Relaxed structures from a DFT study of Mo on Al's site in AlP (F-43m)

They can include metastable forms and reference structures, such as a clean host or a free molecule. Learned potentials proposed many of the starting structures, and made any amorphous part.

A periodic cell (Al26MoP27, charge -2, net moment 1 μB), relaxed in DD-RSH-CAM:
54
Lattice="-8.2175 0 8.2175 0 8.2175 8.2175 -8.2175 8.2175 0" pbc="T T T"
P -4.104 4.099 4.107
P -6.844 6.84 4.104
P -9.584 9.584 4.1
Al -5.478 5.476 5.486
Al -8.208 8.212 5.47
Al -10.943 10.942 5.487
P -6.835 4.091 6.841
P -4.095 6.838 6.849
P -12.334 9.584 6.843
P -6.837 9.592 6.844
P -9.581 12.333 6.845
P -9.58 6.845 6.85
Mo -8.23 0.082 8.196
Al -8.211 5.45 8.215
Al -10.963 8.212 8.219
Al -5.46 8.212 8.214
Al -8.21 10.966 8.218
Al -10.914 13.716 8.248
Al -13.704 10.928 8.253
P -9.514 15.087 9.533
P -9.586 4.092 9.591
P -12.328 6.841 9.585
P -6.843 6.843 9.581
P -15.042 9.56 9.613
P -9.584 9.59 9.588
P -4.088 9.583 9.587
P -12.323 12.334 9.575
P -6.84 12.335 9.588
Al -10.945 5.474 10.947
Al -13.702 8.22 10.949
Al -16.396 10.93 10.948
Al -5.479 10.939 10.945
Al -8.238 13.717 10.928
Al -10.907 16.385 10.919
Al -8.211 8.211 10.963
Al -10.958 10.966 10.965
Al -13.682 13.69 10.962
P -9.579 6.839 12.325
P -12.323 9.584 12.32
P -6.839 9.585 12.334
P -15.068 12.335 12.319
P -9.578 12.34 12.326
P -12.32 15.092 12.324
Al -10.949 8.215 13.69
Al -8.24 10.942 13.694
Al -13.681 10.966 13.684
Al -16.4 13.713 13.721
Al -10.96 13.69 13.69
Al -13.731 16.385 13.733
P -9.63 9.592 15.006
P -12.325 12.339 15.073
P -15.123 15.087 15.119
Al -10.946 10.942 16.4
Al -13.727 13.721 16.406

A periodic cell (Al26MoP27, charge -2, net moment 5 μB), relaxed in DD-RSH-CAM:
54
Lattice="-8.2175 0 8.2175 0 8.2175 8.2175 -8.2175 8.2175 0" pbc="T T T"
P -4.104 4.123 4.105
P -6.842 6.845 4.096
P -9.584 9.59 4.101
Al -5.487 5.481 5.49
Al -8.209 8.213 5.463
Al -10.951 10.951 5.478
P -6.847 4.095 6.848
P -4.093 6.845 6.844
P -9.582 6.851 6.845
P -12.329 9.588 6.843
P -6.845 9.592 6.845
P -9.588 12.337 6.839
Mo -8.213 0.018 8.214
Al -8.213 5.466 8.216
Al -10.963 8.213 8.219
Al -5.461 8.214 8.21
Al -13.709 10.932 8.245
Al -8.212 10.973 8.214
Al -10.936 13.706 8.243
P -9.579 4.095 9.582
P -12.333 6.845 9.585
P -6.844 6.853 9.583
P -15.003 9.63 9.643
P -9.581 9.593 9.582
P -4.097 9.587 9.587
P -12.325 12.326 9.572
P -6.839 12.337 9.59
P -9.622 15.018 9.627
Al -10.938 5.481 10.94
Al -13.704 8.242 10.942
Al -16.399 10.932 10.937
Al -8.241 13.707 10.94
Al -10.934 16.405 10.939
Al -8.217 8.213 10.966
Al -10.961 10.96 10.966
Al -5.475 10.951 10.952
Al -13.687 13.683 10.959
P -9.584 6.844 12.334
P -12.321 9.575 12.324
P -6.842 9.588 12.328
P -15.072 12.326 12.32
P -9.57 12.325 12.327
P -12.322 15.075 12.323
Al -10.938 8.243 13.707
Al -8.243 10.931 13.71
Al -13.68 10.961 13.684
Al -16.401 13.707 13.708
Al -10.956 13.681 13.688
Al -13.708 16.405 13.709
P -9.639 9.632 15.004
P -15.019 15.019 15.022
P -12.317 12.326 15.076
Al -10.933 10.931 16.402
Al -13.706 13.705 16.404

A periodic cell (Al26MoP27, charge -1, net moment 2 μB), relaxed in DD-RSH-CAM:
54
Lattice="-8.2175 0 8.2175 0 8.2175 8.2175 -8.2175 8.2175 0" pbc="T T T"
Al -5.452 8.203 2.769
Al -8.198 10.944 2.754
P -4.108 4.104 4.11
P -6.844 6.836 4.115
P -9.587 9.583 4.107
Al -5.485 5.46 5.492
Al -8.211 8.212 5.475
Al -2.763 8.202 5.452
Al -10.955 10.944 5.481
P -4.108 6.836 6.848
P -12.33 9.583 6.846
P -9.588 12.327 6.843
P -6.853 4.082 6.854
P -9.584 6.848 6.851
P -6.846 9.59 6.851
Mo -8.227 0.162 8.205
Al -8.217 5.461 8.218
Al -10.962 8.212 8.223
Al -5.471 8.211 8.216
Al -13.683 10.942 8.241
Al -2.758 10.949 8.197
Al -8.215 10.966 8.22
Al -10.923 13.713 8.234
Al -5.508 13.713 8.205
P -9.526 15.098 9.531
P -9.582 4.083 9.582
P -12.324 6.837 9.59
P -6.85 6.846 9.585
P -9.586 9.59 9.587
P -4.103 9.582 9.591
P -12.317 12.34 9.587
P -6.843 12.328 9.595
P -14.991 9.58 9.671
Al -10.947 5.46 10.947
Al -8.23 13.718 10.93
Al -10.924 16.399 10.932
Al -8.22 8.212 10.962
Al -5.478 10.942 10.958
Al -10.957 10.959 10.963
Al -13.69 13.695 10.962
P -9.588 6.836 12.322
P -12.325 9.591 12.327
P -6.846 9.582 12.33
P -15.065 12.342 12.335
P -9.587 12.348 12.316
P -12.326 15.082 12.326
Al -13.69 10.959 13.694
Al -8.236 10.952 13.674
Al -16.42 13.715 13.725
Al -10.96 13.697 13.692
Al -13.724 16.399 13.724
P -9.68 9.613 14.966
P -12.336 12.346 15.066
P -15.12 15.096 15.126

A periodic cell (Al26MoP27, charge -1, net moment 4 μB), relaxed in DD-RSH-CAM with forces of up to 0.14 eV/Å left:
54
Lattice="-8.2175 0 8.2175 0 8.2175 8.2175 -8.2175 8.2175 0" pbc="T T T"
P -4.107 4.103 4.11
P -6.846 6.847 4.098
P -9.582 9.589 4.099
Al -5.476 5.486 5.479
Al -8.213 8.212 5.47
Al -10.955 10.939 5.482
Al -8.214 13.685 5.478
P -6.843 4.118 6.844
P -4.095 6.848 6.846
P -9.589 6.852 6.847
P -6.846 9.589 6.847
P -9.591 12.322 6.844
P -12.34 9.588 6.853
Mo -8.216 0.014 8.219
Al -8.215 5.476 8.22
Al -10.966 8.212 8.223
Al -5.466 8.213 8.214
Al -13.706 10.964 8.239
Al -8.216 10.959 8.219
Al -10.951 13.688 8.223
Al -5.482 13.687 8.211
P -9.591 4.119 9.591
P -12.341 6.848 9.588
P -6.843 6.854 9.59
P -9.588 9.589 9.589
P -4.096 9.59 9.584
P -12.33 12.333 9.583
P -6.844 12.325 9.592
P -9.59 14.994 9.598
P -15.008 9.656 9.653
Al -10.929 16.421 10.932
Al -10.959 5.486 10.956
Al -13.703 8.241 10.953
Al -8.22 8.213 10.967
Al -5.478 10.943 10.954
Al -16.416 10.966 10.951
Al -10.963 10.96 10.966
Al -13.689 13.693 10.963
Al -8.223 13.685 10.958
P -9.589 6.847 12.335
P -12.324 9.583 12.328
P -6.85 9.591 12.335
P -15.067 12.333 12.322
P -9.586 12.332 12.332
P -12.326 15.093 12.327
Al -10.945 8.241 13.704
Al -13.687 10.96 13.688
Al -8.237 10.966 13.703
Al -10.961 13.694 13.691
Al -13.724 16.421 13.721
P -9.643 9.656 15.003
P -12.322 12.333 15.068
P -15.063 14.992 15.054
Al -10.945 10.964 16.414

A periodic cell (Al26MoP27, net moment 1 μB), relaxed in DD-RSH-CAM with forces of up to 0.14 eV/Å left:
54
Lattice="-8.2175 0 8.2175 0 8.2175 8.2175 -8.2175 8.2175 0" pbc="T T T"
Al -5.464 5.468 0.004
Al -2.742 0.013 2.74
Al -0.011 2.746 2.738
Al -8.217 5.484 2.735
P -4.114 4.115 4.107
P -6.849 6.86 4.101
P -9.588 9.596 4.107
Al -5.483 0.015 5.473
Al -8.218 2.741 5.48
Al -2.738 2.744 5.477
Al -10.955 5.481 5.473
Al -5.481 5.49 5.475
Al -0.008 5.479 5.471
Al -8.219 8.221 5.476
P -6.851 4.122 6.838
P -9.591 6.856 6.845
P -4.109 6.861 6.84
P -12.329 9.6 6.842
P -6.85 9.594 6.846
P -9.59 12.337 6.846
Al -10.953 2.743 8.217
Al -5.489 2.743 8.21
Al -8.22 5.482 8.214
Al -2.758 5.47 8.213
Al -10.962 8.223 8.213
Al -5.477 8.222 8.216
Al -8.22 10.961 8.215
Mo -8.21 16.406 8.214
P -9.592 4.122 9.587
P -12.326 6.858 9.589
P -6.852 6.858 9.584
P -15.08 9.594 9.58
P -9.591 9.594 9.583
P -4.11 9.598 9.584
P -12.341 12.325 9.584
P -6.852 12.335 9.585
P -9.605 15.071 9.572
Al -10.958 5.486 10.959
Al -5.483 5.486 10.954
Al -13.696 8.23 10.955
Al -8.222 8.222 10.957
Al -10.959 10.962 10.952
Al -5.482 10.959 10.952
P -9.593 6.861 12.33
P -12.331 9.601 12.32
P -6.855 9.599 12.322
P -15.066 12.33 12.323
P -9.583 12.331 12.321
P -12.33 15.08 12.326
Al -10.962 8.235 13.692
Al -13.695 10.961 13.697
P -9.58 9.587 15.075
P -12.319 12.33 15.064
P -15.051 15.058 15.069

A periodic cell (Al26MoP27, net moment 3 μB), relaxed in DD-RSH-CAM:
54
Lattice="-8.2175 0 8.2175 0 8.2175 8.2175 -8.2175 8.2175 0" pbc="T T T"
Al -2.748 0.018 2.744
Al -5.479 2.745 2.734
Al -8.209 5.492 2.746
Al -8.209 10.952 2.748
Al -5.45 8.201 2.767
P -4.114 4.122 4.106
P -6.842 6.851 4.119
P -9.591 9.597 4.113
Al -2.774 8.21 5.443
Al -5.476 0.022 5.47
Al -2.74 2.754 5.476
Al -10.953 5.477 5.478
Al -5.493 5.467 5.494
Al -8.217 8.221 5.478
P -9.591 6.857 6.846
P -4.12 6.856 6.839
P -12.321 9.598 6.843
P -6.855 9.602 6.846
P -9.59 12.347 6.844
P -6.863 4.088 6.853
Mo -8.228 0.061 8.205
Al -13.689 5.49 8.232
Al -8.22 5.478 8.213
Al -2.749 5.493 8.207
Al -10.956 8.223 8.219
Al -5.485 8.223 8.21
Al -13.692 10.948 8.223
Al -8.22 10.973 8.216
P -9.578 4.089 9.572
P -12.312 6.85 9.595
P -6.853 6.856 9.583
P -9.587 9.602 9.583
P -4.114 9.594 9.581
P -12.327 12.335 9.584
P -6.849 12.342 9.59
P -9.591 15.07 9.599
P -15.001 9.571 9.655
Al -10.941 5.463 10.944
Al -5.484 5.481 10.951
Al -8.223 8.223 10.953
Al -10.96 10.958 10.959
P -9.596 6.854 12.314
P -12.331 9.595 12.32
P -6.852 9.599 12.318
P -15.065 12.336 12.329
P -9.586 12.339 12.315
P -12.33 15.07 12.327
Al -8.226 5.492 13.685
Al -13.692 10.957 13.693
Al -8.237 10.955 13.679
P -9.677 9.602 14.976
P -12.335 12.344 15.064
P -15.051 15.066 15.061
Al -10.973 10.957 16.417

A periodic cell (Al26MoP27, charge -1, net moment 4 μB), relaxed in HSE06 with forces of up to 0.11 eV/Å left:
54
Lattice="-8.2175 0 8.2175 0 8.2175 8.2175 -8.2175 8.2175 0" pbc="T T T"
Mo -8.214 8.21 0.004
Al -8.208 5.472 2.737
P -4.109 4.112 4.108
P -6.845 6.855 4.107
P -9.578 9.595 4.095
Al -8.241 2.756 5.488
Al -5.477 5.486 5.482
Al -0.008 5.471 5.48
Al -8.215 8.22 5.472
Al -10.965 10.937 5.473
P -6.847 4.12 6.848
P -9.588 6.857 6.848
P -4.101 6.857 6.846
P -6.839 9.59 6.842
P -9.593 12.306 6.841
P -12.345 9.593 6.858
Al -10.941 2.754 8.191
Al -5.49 2.753 8.242
Al -8.218 5.48 8.217
Al -10.966 8.219 8.22
Al -5.468 8.219 8.217
Al -8.217 10.946 8.218
Al -10.948 13.691 8.212
Al -5.487 13.693 8.223
P -9.587 4.12 9.588
P -12.334 6.856 9.59
P -6.847 6.856 9.586
P -15.026 9.643 9.636
P -9.595 9.59 9.594
P -4.088 9.596 9.576
P -12.318 12.335 9.584
P -6.842 12.306 9.593
P -9.594 15.001 9.602
Al -13.712 8.238 10.946
Al -10.94 16.422 10.943
Al -8.196 2.755 10.95
Al -10.956 5.486 10.954
Al -8.218 8.219 10.964
Al -5.471 10.936 10.962
Al -10.969 10.955 10.972
Al -13.697 13.687 10.954
P -9.589 6.855 12.328
P -12.325 9.569 12.328
P -6.858 9.595 12.342
P -15.067 12.336 12.332
P -9.584 12.336 12.319
P -12.324 15.063 12.328
Al -10.937 8.239 13.71
Al -13.681 10.955 13.683
Al -10.954 13.684 13.701
Al -13.712 16.421 13.709
P -9.622 9.641 15.021
P -15.06 15.001 15.049
P -12.335 12.335 15.071

A periodic cell (Al26MoP27, charge -2, net moment 5 μB), relaxed in HSE06 with forces of up to 0.10 eV/Å left:
54
Lattice="-8.2175 0 8.2175 0 8.2175 8.2175 -8.2175 8.2175 0" pbc="T T T"
P -4.105 4.1 4.106
P -6.847 6.853 4.104
P -9.586 9.591 4.1
Al -5.476 5.483 5.477
Al -8.216 8.219 5.471
Al -10.941 10.952 5.485
P -6.837 4.105 6.838
P -9.585 6.84 6.842
P -4.104 6.852 6.847
P -12.328 9.593 6.84
P -6.832 9.595 6.836
P -9.579 12.336 6.849
Al -8.213 5.459 8.213
Mo -16.428 8.216 8.217
Al -10.959 8.219 8.209
Al -5.467 8.219 8.22
Al -13.711 10.934 8.24
Al -8.213 10.956 8.216
Al -10.943 13.706 8.237
P -9.588 4.106 9.591
P -6.842 6.84 9.585
P -12.322 6.853 9.582
P -15.007 9.627 9.64
P -9.593 9.593 9.594
P -4.098 9.594 9.587
P -12.329 12.326 9.571
P -6.847 12.336 9.579
P -9.627 15.013 9.631
Al -13.702 8.24 10.943
Al -16.405 10.935 10.935
Al -5.484 10.951 10.943
Al -8.236 13.704 10.945
Al -10.938 16.412 10.939
Al -10.95 5.482 10.953
Al -8.207 8.22 10.96
Al -10.969 10.967 10.973
Al -13.682 13.681 10.963
P -9.58 6.853 12.323
P -12.32 9.573 12.324
P -6.84 9.593 12.33
P -15.072 12.327 12.316
P -9.57 12.325 12.331
P -12.321 15.076 12.323
Al -10.938 8.24 13.707
Al -8.24 10.933 13.715
Al -13.672 10.966 13.675
Al -16.408 13.706 13.702
Al -10.961 13.677 13.685
Al -13.706 16.411 13.707
P -9.633 9.624 15.01
P -15.015 15.013 15.016
P -12.314 12.323 15.077
Al -10.928 10.933 16.406
Al -13.699 13.706 16.409

A periodic cell (Al26MoP27, charge +1, net moment 2 μB), relaxed in HSE06:
54
Lattice="-8.2175 0 8.2175 0 8.2175 8.2175 -8.2175 8.2175 0" pbc="T T T"
Al -2.743 2.747 0.036
Al -5.446 5.45 0.027
Al -0.036 2.751 2.744
Al -2.749 5.482 2.749
Al -2.759 0.045 2.756
Al -8.195 5.449 2.773
Al -5.461 8.208 2.756
P -4.108 4.103 4.109
P -6.849 6.858 4.11
P -9.584 9.59 4.121
Al -0.028 5.451 5.447
Al -5.461 0.044 5.46
Al -8.186 2.748 5.477
Al -10.952 5.48 5.485
Al -5.471 5.481 5.466
Al -8.218 8.213 5.488
Al -2.752 8.207 5.468
Al -5.483 10.95 5.483
Al -10.951 10.961 5.482
P -6.844 4.131 6.842
P -9.588 6.847 6.848
P -4.116 6.855 6.844
P -6.847 9.587 6.848
P -12.313 9.592 6.85
P -9.581 12.328 6.855
Al -5.473 2.751 8.18
Al -8.218 5.483 8.218
Al -2.773 5.452 8.188
Al -10.948 8.213 8.218
Al -5.487 8.213 8.218
Al -8.218 10.942 8.218
Mo -8.21 16.367 8.225
P -9.594 4.132 9.592
P -6.849 6.847 9.587
P -12.323 6.857 9.589
P -15.078 9.591 9.573
P -9.589 9.587 9.588
P -4.126 9.594 9.585
P -12.339 12.316 9.592
P -6.857 12.329 9.58
P -9.614 15.045 9.61
Al -8.217 8.213 10.948
Al -5.484 5.482 10.952
Al -10.953 10.95 10.954
Al -5.485 10.963 10.955
P -9.59 6.858 12.323
P -12.325 9.602 12.329
P -6.853 9.592 12.314
P -15.062 12.316 12.315
P -9.594 12.314 12.341
P -12.326 15.07 12.327
P -15.042 15.045 15.041
P -9.569 9.582 15.087
P -12.313 12.313 15.062

A periodic cell (Al26MoP27, charge +1, net moment 2 μB), relaxed in DD-RSH-CAM:
54
Lattice="-8.2175 0 8.2175 0 8.2175 8.2175 -8.2175 8.2175 0" pbc="T T T"
Al -2.741 2.746 0.036
Al -5.444 5.449 0.027
Al -0.037 2.75 2.743
Al -2.749 5.482 2.749
Al -2.759 0.046 2.756
Al -8.195 5.448 2.774
Al -5.462 8.209 2.756
P -4.108 4.103 4.109
P -6.849 6.858 4.11
P -9.584 9.591 4.121
Al -0.028 5.451 5.446
Al -5.461 0.045 5.46
Al -8.186 2.747 5.478
Al -10.952 5.48 5.485
Al -5.471 5.481 5.466
Al -8.218 8.213 5.488
Al -2.752 8.208 5.468
Al -5.483 10.95 5.483
Al -10.951 10.961 5.483
P -6.844 4.132 6.841
P -9.588 6.848 6.848
P -4.116 6.856 6.844
P -6.847 9.587 6.848
P -12.313 9.592 6.851
P -9.581 12.329 6.856
Al -5.474 2.75 8.18
Al -8.218 5.483 8.218
Al -2.774 5.451 8.188
Al -10.948 8.213 8.218
Al -5.487 8.212 8.218
Al -8.218 10.942 8.218
Mo -8.21 16.365 8.225
P -9.594 4.133 9.593
P -6.849 6.848 9.586
P -12.323 6.858 9.589
P -15.078 9.592 9.573
P -9.589 9.587 9.588
P -4.126 9.595 9.585
P -12.34 12.315 9.593
P -6.857 12.33 9.58
P -9.615 15.043 9.611
Al -8.217 8.212 10.948
Al -5.484 5.482 10.952
Al -10.952 10.949 10.954
Al -5.485 10.964 10.955
P -9.59 6.859 12.323
P -12.325 9.603 12.329
P -6.854 9.593 12.314
P -15.062 12.315 12.314
P -9.594 12.313 12.342
P -12.326 15.071 12.327
P -15.041 15.043 15.04
P -9.569 9.583 15.087
P -12.312 12.312 15.061
